Relaxed structures from a DFT study of vanadium (V, which isn't a vacancy) on Ba's site in BaTiO3 (R3m)

They can include metastable forms and reference structures, such as a clean host or a free molecule. Learned potentials proposed many of the starting structures, and made any amorphous part.

A periodic cell (Ba11O36Ti12V, charge +3), relaxed in r2SCAN with forces of up to 0.25 eV/Å left:
60
Lattice="-5.6797 6.5584 -4.6628 2.8399 8.198 4.6628 5.6797 6.5584 -4.6628" pbc="T T T"
O 2.802 9.874 -7.002
O -2.876 9.803 -6.92
Ba 0.039 9.847 -6.947
O -1.441 12.295 -6.899
O 1.384 12.331 -6.935
O -0.015 14.765 -6.896
O 1.46 17.267 -6.908
Ti -0.001 13.12 -6.018
Ti -2.708 8.323 -5.816
Ba 2.872 11.467 -4.651
O 2.808 6.548 -4.607
Ba 0.018 6.55 -4.642
O -1.473 8.964 -4.585
O 1.385 9.02 -4.563
O 4.241 9.043 -4.614
O 0 11.402 -4.573
Ba -2.816 11.485 -4.631
O 1.49 13.983 -4.584
O 4.247 13.966 -4.572
Ba 0.016 16.369 -4.633
O 2.871 16.468 -4.573
Ti 5.662 9.746 -3.629
Ti 0.126 9.854 -3.507
Ti 2.901 14.67 -3.528
Ti -2.722 4.837 -3.356
Ba 0.156 13.039 -2.443
Ba 0.032 3.27 -2.297
O -1.458 5.756 -2.321
Ba -2.841 8.186 -2.302
Ba 2.879 8.18 -2.345
O 1.435 10.634 -2.266
O 2.871 13.108 -2.271
Ba 5.703 13.08 -2.312
O 1.375 5.763 -2.237
O -0.007 8.16 -2.217
O 4.218 10.671 -2.224
O -1.46 10.755 -2.204
O 1.325 15.574 -2.214
O 4.286 15.593 -2.24
O -2.767 13.333 -1.981
O -1.567 15.407 -2.007
Ti 0.07 6.559 -1.211
Ti -2.879 11.318 -1.153
Ti 2.944 11.478 -1.192
Ti 5.739 16.239 -1.159
V -2.002 14.302 -0.638
Ba 0.004 9.84 0.017
O 1.305 12.366 0.047
O -1.577 12.659 -0.005
O -0.363 14.726 -0.03
O 1.376 2.454 0.072
O -0.015 4.881 0.071
O 1.426 7.363 0.106
O 2.849 9.84 0.124
O 4.253 12.307 0.07
O 7.05 12.317 0.098
O 4.207 7.409 0.161
Ti 2.8 8.226 1.043
Ti 5.76 13.13 1.093
O 1.386 9.038 2.41

A periodic cell (Ba11O36Ti12V, charge +1, atomic moments summing to 1.8 μB), relaxed in r2SCAN with forces of up to 0.15 eV/Å left:
60
Lattice="-5.6797 6.5584 -4.6628 2.8399 8.198 4.6628 5.6797 6.5584 -4.6628" pbc="T T T"
Ba -0.007 9.833 -6.964
O 1.401 17.142 -6.968
O -2.875 9.765 -6.909
O 2.874 9.772 -6.914
O -1.437 12.244 -6.901
O 1.425 12.242 -6.915
O -0.005 14.669 -6.871
Ti -0.018 13.117 -5.934
Ti -2.76 8.245 -5.839
Ti 2.745 8.248 -5.837
O -2.837 6.468 -4.564
O 2.835 6.47 -4.566
Ba -0.002 6.576 -4.648
O 4.402 8.797 -4.645
O -1.484 8.97 -4.619
O 1.481 8.972 -4.623
O -0.007 11.391 -4.579
Ba -2.853 11.466 -4.635
Ba 2.843 11.468 -4.628
O -1.436 13.912 -4.56
O 1.439 13.896 -4.594
O 4.24 13.92 -4.591
O 2.829 16.326 -4.567
Ba -0.016 16.385 -4.621
O 1.402 18.787 -4.602
Ti 2.828 14.724 -3.602
Ti -2.967 5 -3.514
Ti -0.01 9.946 -3.403
Ti 5.673 9.939 -3.419
Ba 0.002 3.386 -2.384
O -1.408 5.738 -2.263
O 1.399 5.744 -2.252
O 0.003 8.147 -2.256
Ba -2.859 8.2 -2.323
Ba 2.853 8.188 -2.326
O -1.403 10.616 -2.272
O 1.401 10.617 -2.294
O 4.266 10.58 -2.331
Ba -0.021 13.148 -2.294
O 2.845 13.056 -2.258
Ba 5.689 13.139 -2.289
O 1.359 15.55 -2.258
O 4.318 15.554 -2.254
O -2.847 13.004 -2.246
Ti -0.013 6.569 -1.249
Ti -2.832 11.596 -1.102
Ti 2.813 11.58 -1.114
V -0.005 0.863 -0.591
O 1.277 2.235 0.019
Ba -0.002 9.828 0.043
O 1.44 12.259 0.014
O 4.253 12.261 0.024
O 0.001 4.834 0.07
O 1.422 7.38 0.117
O 2.842 9.775 0.098
O -1.418 12.234 0.066
Ti 2.833 8.187 1.082
Ti 5.77 13.181 1.118
O 1.561 8.957 2.57
O 4.117 8.953 2.574

A periodic cell (Ba11O36Ti12V, charge -1), relaxed in r2SCAN with forces of up to 0.20 eV/Å left:
60
Lattice="-5.6797 6.5584 -4.6628 2.8399 8.198 4.6628 5.6797 6.5584 -4.6628" pbc="T T T"
Ba -0.021 9.806 -6.95
O -2.854 9.837 -6.881
O 2.88 9.8 -6.901
O -1.419 12.28 -6.934
O 1.413 12.264 -6.914
O -0.009 14.754 -6.89
Ti -0.059 13.111 -5.957
Ti 2.843 8.19 -5.818
Ba 0.024 16.403 -4.69
Ba -0.001 6.537 -4.639
O 2.801 6.517 -4.562
O 1.376 8.982 -4.599
O -0.023 11.399 -4.605
Ba 2.813 11.477 -4.64
O -1.445 13.871 -4.627
O 1.446 13.933 -4.59
O 4.246 13.927 -4.603
O 2.843 16.369 -4.599
O 1.377 18.817 -4.579
O -1.48 8.964 -4.545
O 4.157 9.068 -4.492
Ti 5.564 9.765 -3.565
Ti -0.008 9.845 -3.498
Ti 2.801 14.717 -3.534
O -1.281 15.607 -2.486
Ba -0.027 3.369 -2.362
Ba 0.055 13.048 -2.358
O -1.425 5.797 -2.295
Ba -2.897 8.191 -2.334
Ba 2.799 8.18 -2.289
O 1.431 10.643 -2.29
O -4.17 10.714 -2.301
O -1.419 10.681 -2.264
O 2.873 13.103 -2.276
Ba 5.711 13.108 -2.294
O 1.479 15.548 -2.254
O 4.397 15.567 -2.267
O 1.389 5.771 -2.228
O -0.004 8.186 -2.23
O 4.257 10.664 -2.24
O -2.678 13.279 -1.981
Ti -0.056 6.543 -1.205
Ti 2.85 11.489 -1.157
Ti 0.003 16.405 -1.177
Ti -2.841 11.468 -1.142
O 1.171 2.233 -0.06
O -0.29 14.662 -0.059
Ba 2.81 4.908 0.013
Ba 0.004 9.81 0.018
O 1.392 12.319 0.022
O -0.016 4.859 0.055
O 2.809 9.828 0.063
O 4.255 12.29 0.062
O 1.425 7.362 0.184
O -1.408 12.164 0.158
Ti 2.871 8.198 1.132
Ti -0.152 13.097 1.119
Ti 5.747 13.15 1.109
O 1.647 9.066 2.671
V 3.419 8.536 3.691

A periodic cell (Ba11O36Ti12V, charge -1, atomic moments summing to 3.6 μB), relaxed in r2SCAN with forces of up to 0.25 eV/Å left:
60
Lattice="-5.6797 6.5584 -4.6628 2.8399 8.198 4.6628 5.6797 6.5584 -4.6628" pbc="T T T"
Ba 0 9.839 -6.961
O -2.854 9.792 -6.906
O 2.857 9.788 -6.908
O -1.424 12.293 -6.901
O 1.421 12.288 -6.901
O 0 14.762 -6.893
O 1.464 17.254 -6.9
Ti 0.022 13.106 -5.944
Ti -2.794 8.237 -5.81
Ti 2.797 8.223 -5.824
O -2.867 6.532 -4.579
O 2.865 6.526 -4.581
Ba 0 6.561 -4.634
O -4.283 9.014 -4.576
O -1.441 8.998 -4.594
O 1.433 8.996 -4.598
O 4.296 9.001 -4.581
O -0.006 11.442 -4.591
Ba -2.848 11.466 -4.639
Ba 2.85 11.461 -4.638
O -1.443 13.95 -4.581
O 1.442 13.953 -4.593
O 4.238 13.957 -4.583
Ba 0.014 16.402 -4.635
O 2.842 16.427 -4.592
O 1.414 18.872 -4.579
Ti 5.678 9.757 -3.564
Ti 0.016 9.887 -3.454
Ti 2.837 14.703 -3.512
Ba 0.003 3.303 -2.318
Ba -2.852 8.196 -2.31
Ba 2.855 8.195 -2.343
O -1.423 10.68 -2.27
O 1.409 10.654 -2.28
Ba -0.001 13.123 -2.316
O 2.834 13.131 -2.277
Ba 5.685 13.096 -2.323
O 1.382 15.583 -2.255
O 4.302 15.58 -2.251
O -1.404 5.757 -2.249
O 1.407 5.758 -2.25
O -0.003 8.178 -2.249
O 4.22 10.667 -2.242
O -1.479 15.543 -2.152
O -2.83 13.193 -2.137
Ti -0.002 6.534 -1.216
Ti 2.88 11.492 -1.166
Ti -2.862 11.436 -1.125
Ba -0.009 9.839 0.029
O -0.003 4.889 0.08
O 1.439 7.385 0.091
O 2.834 9.83 0.088
O -1.405 12.308 0.089
O 1.394 12.316 0.068
O 4.273 12.312 0.062
Ti 2.848 8.189 1.074
Ti -0.056 13.153 1.09
Ti 5.752 13.167 1.119
O 1.479 8.98 2.513
V 2.844 8.217 3.862

A periodic cell (Ba11O36Ti12V, charge -3), relaxed in r2SCAN with forces of up to 0.20 eV/Å left:
60
Lattice="-5.6797 6.5584 -4.6628 2.8399 8.198 4.6628 5.6797 6.5584 -4.6628" pbc="T T T"
O -2.833 9.84 -6.957
O 2.866 9.836 -6.962
Ba -0.009 9.854 -6.958
O -0.006 14.734 -6.966
O -1.423 12.293 -6.944
O 1.456 12.274 -6.921
O 1.423 17.208 -6.939
Ti 0.006 13.103 -5.865
Ti -2.905 8.133 -5.768
Ti 2.731 8.271 -5.821
V 4.652 7.175 -4.987
Ba -0.009 6.546 -4.618
O -2.8 6.551 -4.623
O 2.913 6.559 -4.585
O -4.265 9.008 -4.628
O -1.417 9.021 -4.593
O 1.418 9.02 -4.601
O 4.282 8.984 -4.583
Ba -2.83 11.473 -4.614
O 0.004 11.467 -4.622
Ba 2.848 11.493 -4.611
O -1.41 13.935 -4.618
O 1.423 13.938 -4.62
O 4.256 13.934 -4.603
Ba 0.003 16.392 -4.613
O 2.839 16.387 -4.605
O 1.436 18.87 -4.624
Ti -2.908 4.949 -3.498
Ti -0.051 9.848 -3.455
Ti 2.814 14.762 -3.484
Ti 2.893 4.865 -3.421
Ti 5.756 9.807 -3.424
Ba 0.015 3.312 -2.33
O 1.424 5.749 -2.27
O -1.404 5.752 -2.278
Ba -2.836 8.178 -2.287
O 0.006 8.199 -2.28
O -1.398 10.653 -2.284
O 1.43 10.666 -2.273
O 4.258 10.66 -2.267
O -2.828 13.088 -2.291
Ba -0.003 13.115 -2.275
O 2.839 13.107 -2.284
Ba 5.661 13.088 -2.319
O -1.395 15.578 -2.289
O 1.432 15.578 -2.278
O 4.269 15.558 -2.292
Ba 2.809 8.217 -2.232
Ti 0.003 6.535 -1.141
Ti 2.842 11.479 -1.135
Ti -2.843 11.555 -1.097
O 0.006 4.907 0.042
Ba 0.004 9.832 0.027
O 4.274 12.322 0.045
O 1.418 7.39 0.065
O 2.839 9.838 0.064
O -1.388 12.264 0.057
O 1.428 12.308 0.057
Ti 2.905 8.159 1.198
O 1.53 8.959 2.482

A periodic cell (Ba11O36Ti12V, charge -3, atomic moments summing to 3.6 μB), relaxed in r2SCAN with forces of up to 0.14 eV/Å left:
60
Lattice="-5.6797 6.5584 -4.6628 2.8399 8.198 4.6628 5.6797 6.5584 -4.6628" pbc="T T T"
O -2.845 9.806 -6.931
Ba 0 9.848 -6.949
O 2.857 9.816 -6.95
O -1.441 12.285 -6.906
O 1.43 12.282 -6.921
O 0.002 14.769 -6.909
O 1.428 17.236 -6.938
Ti 0.043 13.106 -5.86
Ti 2.819 8.208 -5.764
Ti -2.825 8.214 -5.748
O -2.859 6.542 -4.612
O 2.861 6.548 -4.605
Ba 0.002 6.551 -4.616
O -4.275 9.008 -4.598
O -1.435 9.002 -4.604
O 1.441 9.002 -4.618
O 4.283 9.011 -4.599
Ba -2.854 11.461 -4.625
O 0 11.462 -4.609
Ba 2.849 11.464 -4.617
O -1.442 13.948 -4.582
O 1.425 13.935 -4.615
O 4.263 13.942 -4.62
Ba 0.012 16.414 -4.628
O 2.839 16.414 -4.608
O 1.414 18.871 -4.592
Ti -2.908 4.945 -3.488
Ti 2.916 4.963 -3.469
Ti 5.683 9.767 -3.471
Ti 0 9.857 -3.434
Ti 2.828 14.748 -3.448
Ba 0 3.297 -2.297
O -1.412 5.758 -2.279
O 1.419 5.751 -2.28
Ba -2.865 8.199 -2.298
O -0.002 8.203 -2.279
Ba 2.863 8.187 -2.333
O -1.429 10.684 -2.27
O 1.425 10.656 -2.277
O 4.247 10.653 -2.272
Ba 0.009 13.117 -2.301
O 2.842 13.118 -2.293
Ba 5.68 13.093 -2.294
O 1.405 15.567 -2.282
O 4.288 15.57 -2.277
O -2.836 13.199 -2.17
O -1.491 15.542 -2.186
Ti -0.038 6.529 -1.152
Ti -2.831 11.467 -1.09
Ti 2.847 11.504 -1.131
O -0.001 4.923 0.035
Ba -0.003 9.838 0.047
O 1.426 12.293 0.025
O 4.257 12.297 0.041
O 1.437 7.39 0.077
O 2.839 9.825 0.069
O -1.428 12.304 0.057
Ti 2.85 8.192 1.076
O 1.494 8.978 2.491
V 2.849 8.214 3.84

A periodic cell (Ba11O36Ti12V, charge +2, atomic moments summing to 0.9 μB), relaxed in r2SCAN with forces of up to 0.15 eV/Å left:
60
Lattice="-5.6797 6.5584 -4.6628 2.8399 8.198 4.6628 5.6797 6.5584 -4.6628" pbc="T T T"
Ba -0.014 9.847 -6.974
O 1.402 17.139 -6.971
O -2.893 9.745 -6.895
O 2.887 9.756 -6.902
O -1.436 12.249 -6.909
O 1.427 12.247 -6.923
O -0.007 14.68 -6.863
Ti -0.007 13.117 -5.95
Ti -2.707 8.236 -5.832
Ti 2.69 8.242 -5.837
O 4.435 8.733 -4.652
O -2.819 6.474 -4.568
O 2.82 6.474 -4.569
Ba -0.002 6.573 -4.645
O -1.492 8.971 -4.616
O 1.484 8.975 -4.622
O -0.005 11.392 -4.581
Ba -2.848 11.466 -4.641
Ba 2.84 11.479 -4.631
O -1.435 13.914 -4.555
O 1.438 13.894 -4.596
O 4.243 13.917 -4.593
O 2.831 16.329 -4.568
Ba -0.012 16.392 -4.618
O 1.405 18.795 -4.606
Ti 2.827 14.721 -3.62
Ti -2.962 5.013 -3.526
Ti 2.934 4.996 -3.546
Ti -0.009 9.963 -3.392
Ti 5.677 9.957 -3.37
Ba 0.007 3.425 -2.411
O -1.409 5.74 -2.262
O 1.401 5.749 -2.25
O 0.004 8.147 -2.256
Ba -2.855 8.199 -2.309
Ba 2.853 8.185 -2.32
O -1.4 10.616 -2.272
O 1.403 10.616 -2.293
O 4.263 10.578 -2.332
O -2.848 13 -2.261
Ba -0.017 13.137 -2.295
O 2.844 13.057 -2.259
Ba 5.687 13.135 -2.285
O 1.353 15.547 -2.263
O 4.318 15.552 -2.263
Ti -0.022 6.575 -1.257
Ti -2.825 11.615 -1.097
Ti 2.81 11.592 -1.115
V -0.006 0.966 -0.659
O 1.237 2.17 0.016
Ba -0.005 9.835 0.035
O 1.438 12.26 0.013
O 4.251 12.26 0.017
O 0 4.8 0.072
O 1.415 7.38 0.118
O 2.839 9.764 0.128
O -1.416 12.245 0.065
Ti 2.835 8.147 1.044
O 1.599 8.944 2.631
O 4.074 8.936 2.636

A periodic cell (Ba11O36Ti12V, charge +3), relaxed in HSE06 with forces of up to 0.11 eV/Å left:
60
Lattice="-5.6797 6.5584 -4.6628 2.8399 8.198 4.6628 5.6797 6.5584 -4.6628" pbc="T T T"
Ba 0.035 9.853 -6.95
O 2.794 9.883 -7.003
O -2.881 9.778 -6.898
O -1.447 12.3 -6.894
O 1.368 12.339 -6.9
O -0.028 14.758 -6.886
O 1.483 17.288 -6.88
Ti -0.021 13.124 -6.06
Ti -2.688 8.329 -5.815
Ba 2.868 11.465 -4.659
O 2.806 6.538 -4.613
O -1.471 8.961 -4.567
O 4.233 9.057 -4.616
O -0.01 11.382 -4.556
Ba -2.828 11.472 -4.643
O 1.516 14.007 -4.554
O 4.235 13.979 -4.552
Ba 0.023 16.368 -4.647
O 2.886 16.469 -4.556
O 1.362 9.03 -4.542
Ti 5.649 9.745 -3.682
Ti 2.903 14.684 -3.566
Ti 0.128 9.864 -3.535
Ti -2.708 4.824 -3.362
Ba 0.176 13.027 -2.465
Ba 2.872 8.185 -2.376
Ba 0.042 3.268 -2.308
O -1.466 5.766 -2.316
Ba -2.866 8.191 -2.315
O 1.441 10.642 -2.25
O 2.875 13.094 -2.259
Ba 5.701 13.071 -2.338
O 1.351 5.772 -2.226
O -0.014 8.143 -2.198
O 4.211 10.676 -2.211
O -1.465 10.759 -2.177
O 1.316 15.583 -2.185
O 4.305 15.609 -2.218
O -1.558 15.389 -1.971
O -2.748 13.337 -1.941
Ti 0.067 6.564 -1.252
Ti -2.863 11.305 -1.159
Ti 2.952 11.482 -1.239
Ti 5.749 16.227 -1.205
V -1.979 14.295 -0.641
Ba 0.026 9.83 0.001
O -1.569 12.677 0.006
O -0.376 14.715 -0.019
Ba 2.878 14.744 -0.007
O 1.367 2.468 0.086
O -0.029 4.865 0.084
O 1.442 7.36 0.116
O 2.859 9.818 0.134
O 4.258 12.308 0.077
O 7.033 12.308 0.114
O 1.289 12.379 0.074
O 4.203 7.406 0.179
Ti 2.808 8.216 1.014
Ti 5.763 13.133 1.037
O 1.37 9.047 2.404

A periodic cell (Ba11O36Ti12V, charge +2, net moment 1 μB), relaxed in HSE06 with forces of up to 0.19 eV/Å left:
60
Lattice="-5.6797 6.5584 -4.6628 2.8399 8.198 4.6628 5.6797 6.5584 -4.6628" pbc="T T T"
Ba -0.006 9.837 -6.983
O 1.405 17.134 -6.97
O -2.893 9.732 -6.886
O 2.889 9.741 -6.893
O -1.428 12.24 -6.895
O 1.422 12.234 -6.918
O -0.009 14.649 -6.847
Ti -0.005 13.097 -6.003
Ti -2.698 8.259 -5.837
Ti 2.69 8.267 -5.841
Ba 0 6.582 -4.648
O 4.448 8.742 -4.646
O -1.499 8.969 -4.614
O 1.492 8.968 -4.617
O -0.007 11.371 -4.559
Ba 2.837 11.479 -4.644
O 1.46 13.896 -4.58
O 4.231 13.922 -4.574
O 2.832 16.307 -4.551
Ba -0.003 16.387 -4.646
O 1.395 18.786 -4.605
O -2.82 6.442 -4.546
O 2.819 6.443 -4.548
O -1.453 13.924 -4.532
Ti 2.83 14.721 -3.655
Ti -0.003 9.987 -3.391
Ti 5.672 9.986 -3.373
Ba -0.004 3.466 -2.439
Ba -2.857 8.202 -2.331
Ba 2.839 8.184 -2.337
O -1.401 10.618 -2.271
O 1.401 10.619 -2.288
O 4.265 10.564 -2.332
Ba -0.01 13.146 -2.315
Ba 5.675 13.147 -2.303
O -1.397 5.752 -2.242
O 1.38 5.76 -2.219
O -0.004 8.142 -2.242
O -2.85 12.966 -2.242
O 2.845 13.034 -2.236
O 1.333 15.549 -2.242
O 4.341 15.554 -2.235
Ti -0.023 6.585 -1.294
Ti -2.822 11.606 -1.129
Ti 2.8 11.613 -1.119
V -0.003 1.011 -0.676
O 1.231 2.18 0.013
Ba 2.831 4.919 0.009
Ba -0.01 9.837 0.021
O 1.438 12.258 0.011
O 4.262 12.259 0.025
O 0.001 4.79 0.095
O 1.422 7.394 0.146
O 2.841 9.758 0.137
O -1.406 12.235 0.063
Ti 2.834 8.17 1.027
Ti -0.138 13.198 1.105
Ti 5.789 13.175 1.074
O 4.069 8.949 2.649
O 1.606 8.954 2.652

A periodic cell (Ba11O36Ti12V, charge +1, net moment 2 μB), relaxed in HSE06 with forces of up to 0.14 eV/Å left:
60
Lattice="-5.6797 6.5584 -4.6628 2.8399 8.198 4.6628 5.6797 6.5584 -4.6628" pbc="T T T"
O 1.412 17.147 -6.959
O -2.875 9.747 -6.888
O 2.872 9.752 -6.894
O -1.426 12.234 -6.891
O 1.417 12.223 -6.911
O -0.007 14.642 -6.853
Ti -0.014 13.094 -5.996
Ti -2.751 8.26 -5.853
Ti 2.74 8.263 -5.854
Ba -0.007 6.584 -4.655
Ba -0.008 16.379 -4.658
O 4.403 8.826 -4.615
O -1.477 8.977 -4.598
O 1.473 8.974 -4.606
O -0.006 11.372 -4.557
Ba 2.837 11.47 -4.646
O 1.459 13.892 -4.573
O 4.228 13.92 -4.565
O 1.395 18.779 -4.603
O -2.84 6.44 -4.541
O 2.839 6.445 -4.542
O -1.45 13.924 -4.532
O 2.832 16.304 -4.549
Ti 2.829 14.719 -3.647
Ti -0.007 9.951 -3.443
Ti 5.668 9.963 -3.434
Ba -0.003 3.407 -2.411
Ba -2.865 8.199 -2.347
Ba 2.847 8.194 -2.34
O -1.406 10.618 -2.271
O 1.407 10.624 -2.286
O 4.265 10.584 -2.321
Ba -0.024 13.153 -2.316
Ba 5.69 13.154 -2.309
Ba 2.829 18.01 -2.318
O -1.393 5.743 -2.236
O 1.383 5.752 -2.221
O -0.002 8.137 -2.233
O -2.846 12.982 -2.224
O 2.843 13.037 -2.233
O 1.331 15.552 -2.232
O 4.342 15.557 -2.225
Ti -0.018 6.572 -1.292
Ti -2.832 11.575 -1.165
Ti 2.799 11.587 -1.149
V -0.001 0.941 -0.6
O 1.278 2.264 0.047
Ba 2.829 4.926 0.012
Ba -0.004 9.825 0.013
O 1.434 12.254 0.018
O 4.266 12.264 0.033
O 0.002 4.823 0.102
O 2.846 9.769 0.119
O -1.406 12.223 0.066
O 1.434 7.398 0.151
Ti 2.836 8.203 1.057
Ti -0.138 13.176 1.095
Ti 5.777 13.157 1.065
O 1.558 8.978 2.604
O 4.125 8.974 2.604

A periodic cell (Ba11O36Ti12V, charge -1), relaxed in HSE06 with forces of up to 0.12 eV/Å left:
60
Lattice="-5.6797 6.5584 -4.6628 2.8399 8.198 4.6628 5.6797 6.5584 -4.6628" pbc="T T T"
O -2.871 9.844 -6.872
O 2.88 9.763 -6.852
O -1.42 12.278 -6.905
O 1.39 12.274 -6.874
O -0.006 14.736 -6.876
Ti -0.06 13.103 -6.021
Ba 2.817 11.479 -4.685
Ba 0.017 16.396 -4.687
O 1.344 9 -4.552
O -0.024 11.389 -4.572
O -1.472 13.869 -4.627
O 1.464 13.939 -4.567
O 2.845 16.342 -4.567
O 2.782 6.497 -4.535
O -1.44 8.991 -4.515
O 4.159 9.065 -4.477
O 4.234 13.927 -4.549
Ti -0.014 9.815 -3.605
Ti 5.571 9.756 -3.626
Ti 2.786 14.752 -3.592
O -1.272 15.583 -2.512
Ba -0.02 3.369 -2.395
Ba 0.054 13.066 -2.383
O -1.426 5.819 -2.251
Ba -2.896 8.193 -2.346
Ba 2.8 8.155 -2.318
O -4.143 10.737 -2.254
Ba 5.705 13.106 -2.323
Ba 2.809 17.997 -2.319
O 1.337 5.793 -2.177
O -0.021 8.193 -2.188
O 4.247 10.646 -2.21
O -1.438 10.722 -2.205
O 1.462 10.666 -2.238
O 2.866 13.048 -2.229
O 1.5 15.531 -2.237
O 4.434 15.565 -2.226
O -2.698 13.255 -2.035
Ti -0.057 6.593 -1.253
Ti 2.87 11.449 -1.264
Ti -2.807 11.514 -1.233
Ti -0.035 16.383 -1.232
Ti 5.748 16.364 -1.219
V -2.201 15.154 -0.899
O 1.211 2.281 -0.015
Ba 2.804 4.908 -0.022
Ba 0.002 9.832 0.004
O -0.281 14.672 -0.02
Ba 2.856 14.72 -0.016
O -0.031 4.803 0.11
O 2.793 9.803 0.086
O 4.265 12.294 0.098
O 7.033 12.251 0.096
O 1.32 12.364 0.104
O 1.427 7.375 0.194
O -1.417 12.177 0.186
Ti -0.134 13.105 1.047
Ti 5.744 13.104 1.044
Ti 2.884 8.194 1.086
O 1.634 9.067 2.645

A periodic cell (Ba11O36Ti12V, charge -1, net moment 2 μB), relaxed in HSE06 with forces of up to 0.15 eV/Å left:
60
Lattice="-5.6797 6.5584 -4.6628 2.8399 8.198 4.6628 5.6797 6.5584 -4.6628" pbc="T T T"
O 2.883 9.77 -6.865
O -2.85 9.852 -6.882
O -1.418 12.283 -6.9
O 1.391 12.277 -6.885
O -0.016 14.734 -6.864
Ti -0.032 13.093 -6.029
Ba 2.827 11.486 -4.685
Ba 0.008 16.39 -4.656
O 1.357 9.015 -4.555
O -0.017 11.412 -4.573
O 1.465 13.935 -4.584
O 4.251 13.92 -4.566
O 2.857 16.343 -4.58
O 1.357 18.812 -4.558
O 2.781 6.506 -4.537
O -1.398 9.012 -4.516
O 4.154 9.074 -4.481
Ti -0.001 9.833 -3.602
Ti 5.586 9.753 -3.633
Ti 2.787 14.761 -3.596
Ba -2.889 8.197 -2.358
Ba 0.037 13.105 -2.379
O -1.388 15.548 -2.404
O -1.425 5.81 -2.266
Ba 2.8 8.157 -2.344
O -4.155 10.718 -2.251
Ba 5.711 13.111 -2.333
O 1.538 15.517 -2.287
Ba 2.848 18.007 -2.333
O 1.338 5.788 -2.177
O -0.015 8.189 -2.201
O 4.247 10.647 -2.198
O -1.437 10.729 -2.219
O 1.466 10.677 -2.237
O 2.872 13.047 -2.23
O 4.42 15.572 -2.231
O -2.748 13.218 -2.036
Ti -0.07 6.586 -1.265
Ti 2.872 11.461 -1.281
Ti -2.815 11.499 -1.24
Ti 0.042 16.438 -1.225
Ti 5.739 16.371 -1.225
O 1.194 2.278 0.014
Ba 2.801 4.92 -0.022
Ba 0.001 9.82 -0.007
O -0.255 14.681 -0.007
Ba 2.868 14.725 -0.022
O -0.027 4.806 0.104
O 4.197 7.339 0.052
O 2.798 9.796 0.085
O 4.269 12.294 0.11
O 1.333 12.365 0.098
O 1.443 7.381 0.189
O -1.4 12.187 0.166
Ti 2.891 8.206 1.042
Ti -0.105 13.108 1.026
Ti 5.743 13.107 1.04
Ba 2.836 11.528 2.283
O 1.582 9.037 2.651
V 3.305 8.477 3.915

A periodic cell (Ba11O36Ti12V, charge -3), relaxed in HSE06 with forces of up to 0.11 eV/Å left:
60
Lattice="-5.6797 6.5584 -4.6628 2.8399 8.198 4.6628 5.6797 6.5584 -4.6628" pbc="T T T"
O -2.836 9.838 -6.956
Ba 0.015 9.821 -6.974
O 2.856 9.855 -6.967
O -0.009 14.717 -6.963
O -1.408 12.302 -6.88
O 1.437 12.301 -6.893
O 1.412 17.219 -6.918
Ti 0.025 13.102 -5.938
Ti 2.831 8.225 -5.796
V 4.772 7.158 -5.008
Ba -0.004 6.545 -4.653
Ba 2.84 11.486 -4.653
O -2.799 6.541 -4.611
O 2.929 6.543 -4.596
O -4.25 9.049 -4.593
O 1.394 9.032 -4.553
O 4.278 9.033 -4.571
O 0.007 11.432 -4.592
Ba -2.823 11.474 -4.645
O 1.428 13.944 -4.59
O 4.247 13.947 -4.572
O -1.427 13.969 -4.569
Ba 0.004 16.367 -4.634
O 2.837 16.353 -4.584
O 1.439 18.846 -4.592
O -1.405 9.039 -4.539
Ti -0.036 9.824 -3.526
Ti 5.765 9.827 -3.485
Ti 2.862 14.782 -3.524
Ba 0 3.313 -2.34
O 1.428 5.77 -2.253
Ba -2.842 8.177 -2.31
O 0.003 8.188 -2.255
Ba 2.824 8.192 -2.267
O -2.856 13.083 -2.277
Ba -0.009 13.117 -2.33
O 2.832 13.065 -2.251
Ba 5.658 13.099 -2.324
O 4.215 15.542 -2.281
O -1.385 5.778 -2.239
O -1.429 10.687 -2.239
O 1.445 10.675 -2.224
O 4.241 10.677 -2.222
O -1.435 15.598 -2.208
O 1.381 15.592 -2.243
Ti 0.003 6.534 -1.194
Ti 2.816 11.461 -1.21
Ti -2.836 11.555 -1.166
Ti -0.077 16.299 -1.149
O 0.008 4.899 0.05
Ba -0.002 9.831 0.025
O 1.439 7.399 0.085
O 2.837 9.824 0.083
O -1.38 12.281 0.068
O 1.424 12.324 0.087
O 4.321 12.344 0.107
Ti 2.842 8.172 1.147
Ti -0.052 13.105 1.108
Ti 5.721 13.03 1.183
O 1.456 8.983 2.405

A periodic cell (Ba11O36Ti12V, charge -3), relaxed in HSE06 with forces of up to 0.15 eV/Å left:
60
Lattice="-5.6797 6.5584 -4.6628 2.8399 8.198 4.6628 5.6797 6.5584 -4.6628" pbc="T T T"
Ba -0.032 9.813 -6.942
O 2.835 9.907 -6.887
O 1.432 12.297 -6.864
O -1.397 12.293 -6.821
O 0.016 14.695 -6.818
Ti 0.047 13.095 -5.935
Ti 2.807 8.235 -5.839
Ti -2.977 8.103 -5.718
O 4.463 8.864 -4.669
O -2.79 6.574 -4.574
O -1.345 9.025 -4.566
O -4.074 9.057 -4.588
Ba -2.837 11.454 -4.649
Ba 2.847 11.509 -4.63
O 1.427 13.899 -4.551
O 4.227 13.948 -4.558
Ba 0.002 16.363 -4.623
O 1.413 9.03 -4.501
O 0.023 11.421 -4.535
O -1.458 13.965 -4.484
O 2.817 16.321 -4.55
O 1.408 18.782 -4.52
Ti -0.019 9.797 -3.531
Ti 5.739 9.805 -3.471
Ti 2.824 14.786 -3.494
Ba 2.891 8.138 -2.37
Ba 0.006 3.315 -2.333
O 2.827 3.337 -2.291
O 1.402 5.84 -2.328
Ba -2.851 8.207 -2.28
O -1.481 10.726 -2.256
O 4.162 10.671 -2.272
O 7.014 10.685 -2.297
Ba -0.027 13.118 -2.307
Ba 5.635 13.097 -2.341
O 4.16 15.542 -2.254
O 1.325 15.572 -2.273
O -1.388 5.816 -2.249
O -0.02 8.251 -2.226
O 1.424 10.682 -2.184
O 2.804 13.074 -2.205
Ti -0.012 6.496 -1.222
Ti 2.818 11.408 -1.232
Ti -2.844 11.518 -1.129
O 0.022 4.991 -0.053
O 1.471 7.399 0.038
Ba -0.025 9.816 0.019
Ba 2.815 14.725 0.001
O 5.935 14.705 -0.023
O 2.886 9.87 0.065
O -1.354 12.313 0.13
O 1.382 12.33 0.142
O 4.34 12.357 0.08
Ti 2.779 8.152 1.096
Ti 5.739 13.021 1.124
Ti -0.057 13.072 1.121
O 1.378 9.085 2.224
O 2.711 6.805 2.53
O 4.126 9.073 2.604
V 2.297 8.528 3.902
